| crystal | symmetry | case | theory | remark | result | experiment |
|---|---|---|---|---|---|---|
| molybdenum trioxide (MoO$_3$) | - | freestanding sheet, -2% in-plane biaxial strain | PBEsol | - | CBM depth below vacuum 7.06 eV | - |
| CdZnTe$_2$ (cadmium zinc telluride) | No. 156 | - | PBE | - | computed direct gap E$_g$,dir 0.661 eV | - |
| Cr2WHfN4 | P3m1 | - | r2SCAN | doubtful | electronic density of states near the Fermi level (within about 0.4 eV) 0.549 states/eV per atom | - |
| beta′-AuZn | - | - | PBE | - | electronic density of states near the Fermi level (within about 0.2 eV) 0.239 states/eV per atom; mean Fermi speed 14.82 10⁵ m/s | - |
| CoNi$_2$Ge$_6$ (cobalt nickel germanide) | No. 139 | - | PET-OMat-S (machine-learned potential) | - | bulk modulus B 119 GPa | - |
| fcc copper | - | - | GFN1-xTB (tight binding) | - | polycrystalline longitudinal sound velocity 3.562 km s⁻¹; transverse elastic wave velocity in the polycrystal 1.527 km s⁻¹; Debye temperature (elastic) 213.3 K | longitudinal speed of sound 5.01 km/s (298 K, rolled), transverse speed of sound 2260 m/s (mean value), Debye temperature 315 K (fcc) |
| B2 MgAg | - | biaxial ε$_∥$ = +1.5%, (111) plane | PBE | - | electronic density of states near the Fermi level (within about 0.2 eV) 0.290 states/eV per atom; mean Fermi speed 12.80 10⁵ m/s | - |
| Ba$_3$Sn$_2$TiO$_9$ (barium tin titanium oxide) | No. 123 | - | r²SCAN+rVV10 | - | average electron effective mass 0.27 m_0 | - |
| Hg7S5Se2 | I-4m2 | - | SevenNet-l3i5+D3(BJ) (machine-learned potential) | - | enthalpy of formation -0.20 eV atom⁻¹ | - |
| 4H-SiC | P63mc | - | HSE06@PBE | - | computed band gap E$_g$ 3.19 eV | band gap 3.26 eV (4H, indirect) |
| As5SbSe4Te5 | Cm | - | LDA | - | average As-site bond length (6 nearest neighbors) 2.799 angstrom | - |
| BaSrHgAs$_2$ (barium strontium mercury arsenide) | No. 156 | - | PBEsol | - | volume per atom 30.0 Å^3/atom | - |
| Ni$_8$GeSi$_7$ | No. 6 | uniaxially strained by +3.6% along [001], zero transverse strain | PBE | - | electronic density of states near the Fermi level (within about 0.4 eV) 0.333 states/eV per atom; uniaxial stress (tension positive) 7.306 GPa | - |
| Al4PAs3 | R3m | - | GFN1-xTB (tight binding) | - | elastic stiffness coefficient c$_{44}$ 25.80 GPa; ν$_{VRH}$ 0.306; empirical-model Hv 4.552 GPa; polycrystalline longitudinal sound velocity 5.555 km s⁻¹; transverse elastic wave velocity in the polycrystal 2.934 km s⁻¹; Debye temperature (elastic) 350.9 K | - |
| Ag-Cu-In compound AgCu$_2$In | No. 156 | - | MACE-MPA-0 (machine-learned potential) | - | volume per atom 16.9 Å^3/atom | - |
| FeCoB$_2$ (iron cobalt boride) | No. 38 | +3% [001]/[100] shear strain | PET-OMat-S (machine-learned potential) | - | E$_{strain}$ 4.207 meV/atom; σ$_{shear}$ 5.712 GPa | - |
| Ca2TiSnO6 | P4/mmm | - | r2SCAN | doubtful | hole conductivity effective mass (directional harmonic mean) 1.157 m_0 | - |
| Sr2RuSnO6 | I4/m | -1.6% uniaxial strain along [001] | PBE | - | volume per atom 13.1 Å^3/atom | - |
| GaInSb2 | Cm | - | PBE | - | mass per unit volume 6.732 g/cm3; ⟨d$_{NN}$⟩ 2.919 angstrom; length of lattice vector a 6.527 angstrom; cell length b 5.714 angstrom; unit-cell parameter c 6.443 angstrom; conventional unit cell angle β 118.5 deg | - |
| MgZnO$_2$ (magnesium zinc oxide) | No. 166 | -1% strain applied along the [1$\bar{1}$00] axis | PBEsol | - | computed direct gap E$_g$,dir 2.868 eV | MgZnO2 (alloy, P63mc): band gap 4.5 eV (film) |
| titanium orthosilicate (TiSiO$_4$) | No. 3 | - | rigid-ion Morse (force field) | - | lowest zone-center optical phonon frequency (negative if imaginary) 32.10 cm^-1 | - |
| V$_6$SnGe (vanadium tin germanide) | No. 200 | - | SevenNet-0 (machine-learned potential) | - | lowest zone-center optical phonon frequency (negative if imaginary) 105.3 cm^-1 | - |
| LuBiAl$_2$O$_6$ (lutetium bismuth aluminum oxide) | No. 146 | - | PBE | - | volume per atom 10.9 Å^3/atom | - |
| γ-titanium monohydride | No. 131 | - | rev-vdW-DF2 | - | enthalpy of formation -0.38 eV atom⁻¹ | - |